Calculated properties

Hg2Cd3Se3Te2 [Cm] by MACE-MPA-0 (machine-learned potential) -> Hill shear modulus 13.18 GPa, Hill Young's modulus EH 35.26 GPa, isotropic Poisson ratio (VRH) 0.338, longitudinal wave velocity of the polycrystalline aggregate 2.948 km s⁻¹, speed of sound (shear waves, polycrystal) 1.458 km s⁻¹, Debye temperature from elastic constants 152.0 K
LaAlS3 (lanthanum aluminum sulfide) [No. 167] by HSE06 hybrid DFT -> mean atomic volume 20.3 Å3/atom
MnZnS2 (manganese zinc sulfide) [No. 156], spins alternating (0001) planes by HSE06 hybrid DFT -> maximum site-projected spin moment 4.484 Bohr magnetons
MnRhCoAl [P-42m] by DFT (PBEsol) -> calculated band gap Eg 0.00 eV
Ti2GaC MAX phase, +2.4% uniaxial strain along [0001], other dimensions held by MS2 -> DOS within ~0.2 eV of EF 0.328 states/eV per atom
ordered In0.2Ga0.8P [No. 8] by HSE06 hybrid DFT -> calculated smallest direct gap 2.373 eV
orthorhombic bismuth selenide [No. 62], +0.75% uniaxial strain along [010] by r2SCAN meta-GGA -> calculated smallest direct gap 1.256 eV [experiment: unstrained Bi2Se3 (R-3m): band gap = 0.3 eV (298 K)]
Ni2CuSn4 intermetallic [No. 166], +2% biaxial strain in the (0001) plane by PET-OMAD-S (machine-learned potential) -> mean atomic volume 18.8 Å3/atom
Te3As4 [No. 166], -2.4% biaxial strain in the (0001) plane by r²SCAN+D3(BJ) -> mean atomic volume 25.4 Å3/atom
nickel tantalate [No. 65] by PET-OMat-S (machine-learned potential) (remark: not the ground state) -> mean atomic volume 11.7 Å3/atom [experiment: NiTa2O6 (P42/mnm): volume = 11.33 Å³/atom (diffraction)]
FeNb2Se6 (iron niobium selenide) [No. 12] by HISS -> calculated band gap Eg 0.00 eV
VNi7 intermetallic [No. 187], on the lattice of HfNi7 by HSE06 hybrid DFT (remark: doubtful: the average over energy may be far from the value at the Fermi level itself, and can even change the other way) -> DOS within ~0.2 eV of EF 0.405 states/eV per atom